First-principles data

* Ta2Ni3 (P4/nmm), -0.5% biaxial strain in the (001) plane: OFR2 DOS within ~0.2 eV of EF 0.474 states/eV per atom
* C₂H₃N (P2₁/c, no. 14), at 1.5 GPa: LDA atomic volume 8 A^3/atom; vs measured: C2H3N (P21/c) at ambient pressure: volume 9.72 Å³/atom (293 K, diffraction)
* NbSe₇TeW₃ (P3m1, no. 156), +3% uniaxial strain along [1-100]: HSE12 DOS within ~0.4 eV of EF 0.169 states/eV per atom
* Ti2FeN (P63/mmc), on the lattice of Hf2FeN: r2SCAN magnetization M 0.3 μB per atom